Simulation summary

* Al<sub>2</sub>Ga<sub>5</sub>Sb<sub>7</sub> in I-4m2: HSE06 hybrid DFT V/N 29.0 Å3/atom
* Ni<sub>3</sub>Ti<sub>2</sub> in Cmcm: DFT (PBEsol) V/N 12.4 Å3/atom
* Pb5CdSe3Te3 in P3m1, -4.5% biaxial strain in the (11-20) plane: PET-MAD-S 1.6 (machine-learned potential) V/N 29.9 Å3/atom
* MgBa<sub>5</sub>Te<sub>5</sub>S in Cm: r2SCAN meta-GGA V/N 39.7 Å3/atom
* TlNa<sub>2</sub>Br<sub>3</sub> in Immm: r2SCAN meta-GGA V/N 30.3 Å3/atom
* 21R-silicon carbide: r2SCAN meta-GGA V/N 10.3 Å3/atom [measured: SiC (P3m1): volume 10.34 Å³/atom (diffraction)]
* Ge3P4 in P-43m: B3LYP V/N 21.5 Å3/atom
* Zn<sub>2</sub>PdLiTi<sub>8</sub> in I4/mmm: r2SCAN meta-GGA V/N 16.1 Å3/atom